crystal, space group, system, theory, remark, result, experiment
MnBi2Te4, -, sheet, PET-OMat-S (machine-learned potential), -, lowest q = 0 optical phonon frequency ν_opt (minus sign if imaginary) 21.96 cm-1, -
CdSiNSb, P3m1, -0.75% uniaxial strain along [1-100], MACE-MPA-0 (machine-learned potential), -, energy difference ΔE with respect to the unstrained lattice 0.280 meV/atom; axial stress under uniaxial loading (tensile positive) -0.557 GPa, -
SnSe2O6, P21/c, -, SevenNet-l3i5 (machine-learned potential), -, formation enthalpy -1.0 eV/atom, -
ZrSbS2, Pmm2, -, WC, doubtful: it includes the strain energy of another functional's geometry, formation enthalpy -0.8 eV/atom, -
CdCl2, R-3m, -, r2SCAN+D3(BJ), -, lattice parameter along the a axis 3.841 Å; cell length c 17.38 Å; density 4.112 g/cc; average distance from each atom to its closest neighbor 2.642 Å; shortest Cd nearest-neighbour distance 2.642 Å; largest Cd–ligand distance in the first coordination shell 2.642 Å, "a = 3.854 Å (CdCl2 type), density 4.047 g/cm³ (hexagonal, 298 K)"
NbTa2N3, Amm2, -, PBEsol, -, theoretical energy band gap 0.0 eV, -
wurtzite BN, -, -1% biaxial strain in the (10-10) plane, PET-OMat-S (machine-learned potential), without LO-TO splitting, highest-frequency Γ mode without LO–TO splitting 1125 cm-1, "unstrained BN (hexagonal, AA' stacking, P63/mmc): highest zone-centre phonon 1367 cm⁻¹ (infrared spectroscopy)"
fergusonite NbYO4, -, +2.25% uniaxial strain along [001], r2SCAN+rVV10, doubtful, average electron effective mass 1.63 mₑ, -
Ca, Im-3m, -, PBEsol, -, DOS within ~0.2 eV of EF 1.581 states/eV per atom; average Fermi velocity 3.156 10⁵ m/s, -
2H-WSSe, P63mc, -, rev-vdW-DF2, -, theoretical energy band gap 0.8 eV, "WSSe (P3m1): optical gap 1.9 eV (film, 1 layer, 0 K, photoluminescence)"
Ni2Pd, P63/mmc, -, LDA, -, magnetic moment per atom 0.5 Bohr magnetons per atom, -
NiSi, Pmmn, +3.6% uniaxial strain along [010], r2SCAN+rVV10, -, atomic volume 11 Å^3/atom, unstrained NiSi (Pnma): volume 12.09 Å³/atom (diffraction)
PbLa2S4, I-42d, +3% uniaxial strain along [110], HSE06@PBE, -, theoretical energy band gap 3.1 eV, -
SrTaNO2, C2/m, -, PBEsol, -, bulk elastic modulus 184 GPa, -
MoTiN, F222, -, PBE, -, theoretical energy band gap 0.0 eV, -
beta-Sn-type InSb, -, -, PBE+D3(BJ), -, DOS within ~0.2 eV of EF 0.409 states/eV per atom; average Fermi velocity 11.93 10⁵ m/s, -